Simulation summary

[r2SCAN+rVV10] zinc-blende ZnSe, (110) facet: EA (semi-local DFT) = 4.07 eV, semilocal ionisation potential IP = E_vac − E_V = 5.94 eV [measured: electron affinity 4.12 eV ((110) face, photoemission ionisation energy minus band gap), ionisation energy 6.82 eV ((110) face)]
[r2SCAN meta-GGA] Lu11Y12TaO26(O2)11 in No. 1: E_f = -3.20 eV per atom
[HSE06 hybrid DFT] PtAuAsS2 in No. 36: calculated E_gap = 0.54 eV
[RPBE] ThGeTe in No. 139, (001) facet: adsorption energy of atomic nitrogen at the GGA-RPBE level = 1.20 eV
[r2SCAN+rVV10] Tl3Te2S4 in No. 15: E_f = -0.23 eV per atom
[r2SCAN meta-GGA] HfTiN in No. 164: cell volume per atom = 14.0 A^3/atom
[optB86b-vdW] BaZnAl in Cmcm: calculated density = 4.23 g cm⁻³, ΔE vs. competing phases = 52 meV per atom, DOS(E_F) = 0.59 per eV per atom
[r2SCAN meta-GGA] CdAl4As4Se in No. 160: net magnetic moment μ = 0.00 μB per atom
[r2SCAN meta-GGA] Tm13In2 in C2/m (remark: 4f moments left out; the magnetic order is undecided): net magnetic moment μ = 0.00 μB per atom
[r2SCAN meta-GGA] Mg3Al14O24 in No. 8: calculated density = 3.61 g cm⁻³, ΔE vs. competing phases = 21 meV per atom, cohesive energy of the solid = 6.27 eV per atom
[r2SCAN meta-GGA] AgCuHgSnSe4 in I-4: calculated density = 6.35 g cm⁻³, ΔE vs. competing phases = 10 meV per atom, cohesive energy of the solid = 2.88 eV per atom
[DFT (PBEsol)] HfTiAl in No. 194: net magnetic moment μ = 0.00 μB per atom
[DFT-LDA] Ca2Pt2Ge in C2/c, neutral Ca vacancy: change in net spin moment caused by a single vacancy = 0.00 Bohr magnetons
[DFT (PBEsol)] Zr6ON in No. 155: modulus of rigidity = 65 GPa, tensile modulus = 170 GPa
[r2SCAN meta-GGA] Y2Co2NiB6 in Cmmm: calculated density = 6.10 g cm⁻³, ΔE vs. competing phases = 25 meV per atom, cohesive energy of the solid = 5.97 eV per atom, DOS(E_F) = 0.33 per eV per atom
[r2SCAN+rVV10] CuAlGeSe4 in No. 82: modulus of rigidity = 29 GPa, tensile modulus = 73 GPa
[r2SCAN meta-GGA] Ta2WRe in Fm-3m, (111) surface: WF = 3.92 eV
[the study of a defect (r2SCAN+rVV10, along one configuration coordinate)] Ba3ScBi3 in No. 64, Fe dopant on a Sc site: defect luminescence FWHM at 300 K = 0.26 eV, Huang-Rhys factor of the defect = 16.7
[HSE06 hybrid DFT] scheelite holmium orthovanadate (remark: 4f levels left out): calculated minimum direct energy gap = 4.31 eV [measured: HoVO4 (I41/amd): band gap 3.79 eV (optical absorption)]
[r2SCAN meta-GGA] LiIrSn2 in No. 225: calculated E_gap = 0.00 eV
[r2SCAN meta-GGA] Fe6Ge2B in No. 189: modulus of rigidity = 86 GPa, tensile modulus = 222 GPa
[r2SCAN meta-GGA] low-temperature Ru2Ge3, interstitial Cl atom: relaxation volume Ω_rel of an interstitial chlorine atom = 23.4 Å3, net spin moment change of the simulation cell after inserting one chlorine atom = 0.00 Bohr magnetons
[r2SCAN+rVV10] Sc2SnTe4 in No. 12: modulus of rigidity = 21 GPa, tensile modulus = 54 GPa
[r2SCAN+rVV10] K6OTe2 in No. 225: cell volume per atom = 32.7 A^3/atom